[rev-vdW-DF2] tetragonal Ba₂Pt₂Pd₂P₃ (I-4m2, no. 119): near-Fermi-level density of states (DOS, window half-width ≈ 0.2 eV) = 0.453 states/eV per atom
[optB86b-vdW] FeB-type ZrGe, external pressure of 2 GPa: near-Fermi-level density of states (DOS, window half-width ≈ 0.2 eV) = 0.241 states/eV per atom
[PBEsol+SOC] tetragonal Fe₂CuAlC (P4/mmm, no. 123): near-Fermi-level density of states (DOS, window half-width ≈ 0.2 eV) = 0.866 states/eV per atom, maximum atom-resolved spin moment = 0.559 Bohr magnetons, highest atom-resolved orbital moment m_L in absolute value = 0.016 Bohr magnetons
[HISS+SOC] orthorhombic TiNb₅NiPt (Pmm2, no. 25), +1.5% biaxial (100) strain at constant perpendicular cell length: near-Fermi-level density of states (DOS, window half-width ≈ 0.2 eV) = 0.554 states/eV per atom
[HSE] monoclinic La₂Pd₄Pt₂Al (C2/m, no. 12): near-Fermi-level density of states (DOS, window half-width ≈ 0.2 eV) = 0.274 states/eV per atom
[GGA-PBEsol] cubic Cu₃SbS₄ (P-43m, no. 215), using the Cu₃AsS₄ cell parameters: near-Fermi-level density of states (DOS, window half-width ≈ 0.2 eV) = 0.216 states/eV per atom
[AM05] cubic Hf₂Zr₆ON (Fm-3m, no. 225), uniaxial strain ε = -0.5% along [110]: near-Fermi-level density of states (DOS, window half-width ≈ 0.2 eV) = 0.787 states/eV per atom
[r²SCAN] tetragonal UAg₂Si₂ (I4/mmm, no. 139): near-Fermi-level density of states (DOS, window half-width ≈ 0.2 eV) = 0.462 states/eV per atom, spin polarization near E_F = 53.77 %, maximum atom-resolved spin moment = 2.554 Bohr magnetons
[TM] NbCr8 (I4/mmm): near-Fermi-level density of states (DOS, window half-width ≈ 0.2 eV) = 0.626 states/eV per atom
[GGA-PBEsol] tetragonal Co₃Ni₂ (P4/mmm, no. 123): near-Fermi-level density of states (DOS, window half-width ≈ 0.2 eV) = 1.112 states/eV per atom, spin polarization near E_F = -72.58 %, modulus of rigidity (Hill average) = 120.8 GPa, Young's modulus E in the Hill approximation = 310.2 GPa, c11 = 443.5 GPa, c12 = 95.32 GPa
[HSE] Zn3GeO (Pm-3m): near-Fermi-level density of states (DOS, window half-width ≈ 0.2 eV) = 0.220 states/eV per atom, c11 = 117.3 GPa, c12 = 83.80 GPa, c44 = -3.49 GPa
[vdW-DF2] cubic Te (Pm-3m, no. 221): near-Fermi-level density of states (DOS, window half-width ≈ 0.2 eV) = 0.704 states/eV per atom, ⟨v_F⟩ = 13.55 10⁵ m/s
[WC] tetragonal Al₄Ni₃Ag (P-4m2, no. 115): near-Fermi-level density of states (DOS, window half-width ≈ 0.2 eV) = 0.347 states/eV per atom
[GGA-PBEsol] W4CoAl3 (Cm): near-Fermi-level density of states (DOS, window half-width ≈ 0.2 eV) = 0.760 states/eV per atom, spin polarization near E_F = -2.68 %, maximum atom-resolved spin moment = 0.629 Bohr magnetons
[r²SCAN] trigonal Cu₂Ni (P-3m1, no. 164): near-Fermi-level density of states (DOS, window half-width ≈ 0.2 eV) = 0.564 states/eV per atom, ⟨v_F⟩ = 5.012 10⁵ m/s
[r²SCAN] TiVN2 (R-3m), -0.75% biaxial strain in the (0001) plane: near-Fermi-level density of states (DOS, window half-width ≈ 0.2 eV) = 0.569 states/eV per atom, ΔE vs. the undeformed cell = 2.030 meV/atom, average in-plane stress (σ_xx + σ_yy)/2 (tensile > 0) = -4.336 GPa
[r²SCAN] monoclinic SrO₄ (C2/c, no. 15): near-Fermi-level density of states (DOS, window half-width ≈ 0.2 eV) = 0.998 states/eV per atom
[HSE] cubic Ca₈Co (Fm-3m, no. 225) (remark: doubtful): near-Fermi-level density of states (DOS, window half-width ≈ 0.2 eV) = 0.583 states/eV per atom
[vdW-DF3-opt1] MoCu (Pmma): near-Fermi-level density of states (DOS, window half-width ≈ 0.2 eV) = 0.730 states/eV per atom, ⟨v_F⟩ = 3.829 10⁵ m/s
[DFT-LDA] Al2Ga2N3As (P3m1), -3.6% uniaxial strain along [0001], other dimensions held: near-Fermi-level density of states (DOS, window half-width ≈ 0.2 eV) = 0.085 states/eV per atom
[r²SCAN] cubic HfPdCoGa (F-43m, no. 216): near-Fermi-level density of states (DOS, window half-width ≈ 0.2 eV) = 0.294 states/eV per atom, ⟨v_F⟩ = 4.898 10⁵ m/s, spin polarization near E_F = 34.77 %, modulus of rigidity (Hill average) = 57.44 GPa, Young's modulus E in the Hill approximation = 154.3 GPa, c11 = 205.8 GPa
[SCAN] Co2GaGe (Fm-3m), +2.25% uniaxial strain along [111], other dimensions held: near-Fermi-level density of states (DOS, window half-width ≈ 0.2 eV) = 0.326 states/eV per atom, ⟨v_F⟩ = 6.074 10⁵ m/s, spin polarization near E_F = 19.15 %, maximum atom-resolved spin moment = 0.843 Bohr magnetons, ΔE vs. the undeformed cell = 3.777 meV/atom, axial stress under uniaxial loading (tensile positive) = 4.827 GPa
[GGA-PBEsol] A15 Cr₃Pt: near-Fermi-level density of states (DOS, window half-width ≈ 0.2 eV) = 1.416 states/eV per atom
[DFT-LDA] bcc Fe, +3% biaxial (110) strain at constant perpendicular cell length: near-Fermi-level density of states (DOS, window half-width ≈ 0.2 eV) = 0.992 states/eV per atom, ⟨v_F⟩ = 4.031 10⁵ m/s, spin polarization near E_F = 42.70 %, maximum atom-resolved spin moment = 2.100 Bohr magnetons, MCA energy (positive for easy-axis anisotropy) = -0.017 meV/atom, uniaxial magnetocrystalline anisotropy constant K_u (positive for easy axis) = -0.249 MJ/m³ [experiment: unstrained Fe (Im-3m): ordered moment 2.2 μB (for Fe, neutron scattering); unstrained Fe (bcc, Im-3m): magnetic anisotropy constant 0.048 MJ/m³ (300 K)]